Experiment gives NbN (Fm-3m) a plasma energy of 10.6 eV (film, ellipsometry) and a plasma energy of 7.17 eV (film, 295 K, Drude-Lorentz fit to published optical spectra). Within AM05, WC-type NbN in P-6m2 (at 1.5 GPa) is found to have a density of states N(E) averaged over approximately EF ± 0.2 eV of 0.119 states/eV per atom, an orientationally averaged unscreened plasma frequency of 1.689 eV, an in-plane Drude plasma frequency of 1.805 eV, a direction-averaged ρλ of 55.52 10⁻¹⁶ Ω m², a resistivity–mean free path product in the basal plane of 49.55 10⁻¹⁶ Ω m² and an out-of-plane (c-axis) ρλ product of 73.19 10⁻¹⁶ Ω m².
NbW3 in Pm-3m was studied in DFT (PBE), where its density of states N(E) averaged over approximately EF ± 0.2 eV equals 1.476 states/eV per atom and its average Fermi velocity equals 3.420 10⁵ m/s.
InTe in Fm-3m (-3% biaxial strain in the (111) plane, other dimensions held) was studied in vdW-DF-C09, where its density of states N(E) averaged over approximately EF ± 0.2 eV equals 0.428 states/eV per atom, its average Fermi velocity equals 10.65 10⁵ m/s and its average in-plane stress (tensile positive) equals -3.608 GPa.
A15 Nb3Ir was studied in SCAN, where its density of states N(E) averaged over approximately EF ± 0.2 eV equals 0.556 states/eV per atom.
Within DFT (r2SCAN), TiMoN2 in P-6m2 (keeping the HfMoN2 lattice) is found to have a density of states N(E) averaged over approximately EF ± 0.2 eV of 0.602 states/eV per atom, an average Fermi velocity of 2.121 10⁵ m/s, an orientationally averaged unscreened plasma frequency of 2.969 eV, an in-plane Drude plasma frequency of 3.099 eV, a ħω_p,c of 2.690 eV and a direction-averaged ρλ of 12.38 10⁻¹⁶ Ω m².
InI in P63/mmc (on the lattice of LaI) was studied in WC, where its density of states N(E) averaged over approximately EF ± 0.2 eV equals 0.174 states/eV per atom and its average Fermi velocity equals 6.096 10⁵ m/s.
MgLiBi in F-43m was studied in DFT (LDA), where its density of states N(E) averaged over approximately EF ± 0.2 eV equals 0.241 states/eV per atom and its average Fermi velocity equals 6.679 10⁵ m/s.
Experimentally, unstrained Li (Im-3m) has a plasma energy of 6.4 eV (by fitting optical data) and a plasma energy of 6.4 eV (Drude fit to optical data). Li in Im-3m (-0.75% biaxial strain in the (111) plane) was studied in DFT (PBEsol), where its density of states N(E) averaged over approximately EF ± 0.2 eV equals 0.480 states/eV per atom, its average Fermi velocity equals 8.363 10⁵ m/s, its orientationally averaged unscreened plasma frequency equals 6.742 eV, its in-plane Drude plasma frequency equals 6.756 eV, its ħω_p,c equals 6.712 eV and its direction-averaged ρλ equals 9.353 10⁻¹⁶ Ω m².
TiWGe in R3m was studied in DFT (PBE), where its density of states N(E) averaged over approximately EF ± 0.2 eV equals 1.006 states/eV per atom and its average Fermi velocity equals 2.973 10⁵ m/s.
Within revPBE, TiNbCAs in P4/mmm is found to have a density of states N(E) averaged over approximately EF ± 0.2 eV of 0.544 states/eV per atom and an average Fermi velocity of 5.472 10⁵ m/s.
TiZr3N4 in P4/mmm (on the lattice of HfZr3N4) was studied in DFT (r2SCAN), where its density of states N(E) averaged over approximately EF ± 0.2 eV equals 0.384 states/eV per atom.
Within DFT (PBEsol), Ta3Si in Pm-3n (keeping the V3Si lattice) is found to have a density of states N(E) averaged over approximately EF ± 0.2 eV of 0.716 states/eV per atom.
When Pd (Fm-3m) at ambient pressure is measured, the plasma energy is 5.5 eV. Pd (P = 6 GPa) was studied in DFT (PBEsol), where its density of states N(E) averaged over approximately EF ± 0.2 eV equals 2.070 states/eV per atom, its average Fermi velocity equals 3.070 10⁵ m/s, its orientationally averaged unscreened plasma frequency equals 7.681 eV and its direction-averaged ρλ equals 3.963 10⁻¹⁶ Ω m².
B2 YCu was studied in TPSS, where its density of states N(E) averaged over approximately EF ± 0.2 eV equals 0.584 states/eV per atom and its average Fermi velocity equals 5.817 10⁵ m/s.
Ba2N in R-3m was studied in optB88-vdW, where its density of states N(E) averaged over approximately EF ± 0.2 eV equals 0.599 states/eV per atom and its average Fermi velocity equals 2.935 10⁵ m/s.
Within LDA (VWN), LaAuGe in P6_3mc (remark: doubtful) is found to have a density of states N(E) averaged over approximately EF ± 0.2 eV of 0.174 states/eV per atom.
Within DFT (PBEsol), L1₁-ordered PtCu is found to have a density of states N(E) averaged over approximately EF ± 0.2 eV of 0.419 states/eV per atom and an average Fermi velocity of 7.490 10⁵ m/s.
Sn2Ge in Fm-3m was studied in MS2, where its density of states N(E) averaged over approximately EF ± 0.2 eV equals 0.398 states/eV per atom and its average Fermi velocity equals 10.11 10⁵ m/s.
Na2PbO2 in I4/mmm (keeping the Na2HgO2 lattice) was studied in DFT (PBE), where its density of states N(E) averaged over approximately EF ± 0.2 eV equals 0.292 states/eV per atom.
Ti2InC MAX phase was studied in PW91, where its density of states N(E) averaged over approximately EF ± 0.2 eV equals 0.303 states/eV per atom.
Within DFT (PBEsol), A15 W3Si in Pm-3n is found to have a density of states N(E) averaged over approximately EF ± 0.2 eV of 0.431 states/eV per atom, a polycrystalline shear modulus in the Voigt-Reuss-Hill approximation of 149.7 GPa, an isotropic Young's modulus in the Voigt–Reuss–Hill (VRH) scheme of 384.9 GPa, a stiffness matrix element C11 of 568.6 GPa, a stiffness matrix element C12 of 164.1 GPa and a stiffness matrix element C44 of 122.2 GPa.
When unstrained Al (Fm-3m) is measured, the plasma energy is 12.5 eV (Drude fit to optical data), the plasma energy is 14.98 eV, the plasma energy is 14.9 eV and the product of resistivity and mean free path is 7.6 10⁻¹⁶ Ω m² (single crystal, by Fuchs' model, residual resistivity against thickness). Within DFT (r2SCAN), Al ((111)-plane biaxial strain: -0.8%) is found to have a density of states N(E) averaged over approximately EF ± 0.2 eV of 0.355 states/eV per atom, an average Fermi velocity of 15.38 10⁵ m/s, an orientationally averaged unscreened plasma frequency of 12.36 eV, an in-plane Drude plasma frequency of 12.30 eV, a ħω_p,c of 12.49 eV and a direction-averaged ρλ of 5.328 10⁻¹⁶ Ω m².
Within DFT (PBEsol), AgAl in P2/m is found to have a density of states N(E) averaged over approximately EF ± 0.2 eV of 0.330 states/eV per atom.
In experiments on unstrained CoSi2 (Fm-3m), the plasma energy is 5.8 eV (optical). CaF2-type CoSi2 (uniaxially strained by -0.75% along [001]) was studied in DFT (r2SCAN), where its density of states N(E) averaged over approximately EF ± 0.2 eV equals 0.321 states/eV per atom, its average Fermi velocity equals 7.874 10⁵ m/s, its orientationally averaged unscreened plasma frequency equals 6.552 eV, its in-plane Drude plasma frequency equals 6.572 eV, its ħω_p,c equals 6.510 eV and its direction-averaged ρλ equals 9.323 10⁻¹⁶ Ω m².
NbAs in P6_3/mmc was studied in DFT (r2SCAN), where its density of states N(E) averaged over approximately EF ± 0.2 eV equals 0.494 states/eV per atom, its average Fermi velocity equals 2.643 10⁵ m/s, its polycrystalline shear modulus in the Voigt-Reuss-Hill approximation equals 61.62 GPa, its isotropic Young's modulus in the Voigt–Reuss–Hill (VRH) scheme equals 163.4 GPa, its stiffness matrix element C11 equals 202.8 GPa and its stiffness matrix element C12 equals 109.6 GPa.
TiVCN in P3m1 was studied in DFT (PBE), where its density of states N(E) averaged over approximately EF ± 0.2 eV equals 0.769 states/eV per atom, its average Fermi velocity equals 2.186 10⁵ m/s, its spin polarization near the Fermi level equals 18.85 % and its highest spin moment of any atom equals 0.265 μB.
Ti2AlC MAX phase in P6_3/mmc ((0001)-plane biaxial strain: +2%) was studied in DFT (PBEsol), where its density of states N(E) averaged over approximately EF ± 0.2 eV equals 0.329 states/eV per atom, its ΔE vs. the undeformed cell equals 11.62 meV per atom and its average in-plane stress (tensile positive) equals 6.628 GPa.
body-centered cubic Ba was studied in DFT (PBE), where its density of states N(E) averaged over approximately EF ± 0.2 eV equals 1.238 states/eV per atom, its average Fermi velocity equals 4.005 10⁵ m/s, its orientationally averaged unscreened plasma frequency equals 3.065 eV and its direction-averaged ρλ equals 22.41 10⁻¹⁶ Ω m².
TiNbSiGe in Cmm2 was studied in rev-vdW-DF2, where its density of states N(E) averaged over approximately EF ± 0.2 eV equals 0.514 states/eV per atom and its average Fermi velocity equals 4.028 10⁵ m/s.
Within DFT (PBE), LaMg2 in Fd-3m (keeping the LaAl2 lattice) is found to have a density of states N(E) averaged over approximately EF ± 0.2 eV of 0.684 states/eV per atom.
Ta3TiC4 in I4/mmm was studied in DFT (PBE), where its density of states N(E) averaged over approximately EF ± 0.2 eV equals 0.303 states/eV per atom.
Ta2Nb3 in R-3m was studied in DFT (PBE), where its density of states N(E) averaged over approximately EF ± 0.2 eV equals 1.279 states/eV per atom.